First-principles data

GeAs2STe3 (#160) by LDA => energy of formation -0.1 eV per atom
Ni3ISn2N (#160), -1.5% uniaxial strain along [1-100] by MACE-MPA-0 (machine-learned potential) => energy relative to the unstrained cell 0.554 meV/atom, uniaxial stress, positive in tension -0.707 GPa
Fe2CoPdNi4 (#47) by GGA-PBEsol => energy of formation -0.1 eV per atom
WCr7 (P2/m) by PW91 => energy of formation 0.1 eV per atom
PtCoB2 (#31), on the lattice of FeCoB2 by RPBE => density of states within about 0.2 eV of the Fermi level 0.531 states/eV per atom
Sn2Ti2S7Se (#156) by PBE+D3(BJ) => density of states within about 0.4 eV of the Fermi level 0.400 states/eV per atom
ThB12 (Fm-3m) by r2SCAN+SOC => computed band gap 0.0 eV
ordered Sn0.4Si0.6 (#44) by PET-OMat-S (machine-learned potential) => volume 26 Å³ per atom
NdZn2Si2 (I4/mmm), at 8 GPa by GGA-PBEsol => lattice constant a 3.952 Å, lattice constant c 10.25 Å, density 6.871 g/cm³, mean distance to the nearest neighbour 2.494 Å, shortest distance from Zn to its first shell of neighbours 2.431 Å, longest distance from Zn to its first shell of neighbours 2.431 Å
ordered GaTe0.75S0.25 (#65) by GGA-PBE => volume 27 Å³ per atom
KBiF6 (#132), at 2 GPa by PET-OMat-S (machine-learned potential) => volume 17 Å³ per atom [expt.: KBiF6 (P-4c2) at ambient pressure: volume 17.33 Å³/atom (diffraction)]
GeSi3O8 (Pmmm) by PBE0 => computed band gap 6.8 eV